Calculated properties

TaMoS2Se2 (P-6m2), +1.2% (0001) biaxial strain by PBE+D3(BJ) → average volume per atom 19.6 Å³/atom
La2PtAlSn2 (Imm2) by GGA-PBE → average volume per atom 26.9 Å³/atom
ZrGeO4 (P4/nbm) by SevenNet-0 (machine-learned potential) → average volume per atom 10.7 Å³/atom; vs observed: ZrGeO4 (I41/a): volume = 10.41 Å³/atom (diffraction)
Sn5Ge (F222) by PET-OMAD-S (machine-learned potential) → average volume per atom 25.4 Å³/atom
InGaSe3 (R32) by MACE-MPA-0 (machine-learned potential) → average volume per atom 24.3 Å³/atom
wurtzite InAs, pressure: 3 GPa by r2SCAN meta-GGA → average volume per atom 27.2 Å³/atom; vs observed: InAs (F-43m) at ambient pressure: volume = 27.79 Å³/atom (diffraction)
Pt2Ni2GeSi3 (Pm), -0.8% (010) biaxial strain by PET-OMat-S (machine-learned potential) → average volume per atom 14.1 Å³/atom
orthorhombic perovskite BaPbO3, uniaxially strained by -0.5% along [100] by GGA-PBEsol → average volume per atom 15.6 Å³/atom; vs observed: unstrained BaPbO3 (Imma): volume = 15.44 Å³/atom (diffraction)
Pt2PdNiGe4 (Pm), pressure: 6 GPa by PET-OMat-S (machine-learned potential) → average volume per atom 15.4 Å³/atom
Na2ZnSe2 (Ibam) by DFT-LDA → average volume per atom 22.1 Å³/atom
CeAl4 (I4/mmm) by GGA-PBEsol → average volume per atom 19.8 Å³/atom
Cd2Co3Ni3C2 (P-4m2) by PET-OMat-S (machine-learned potential) → average volume per atom 11.4 Å³/atom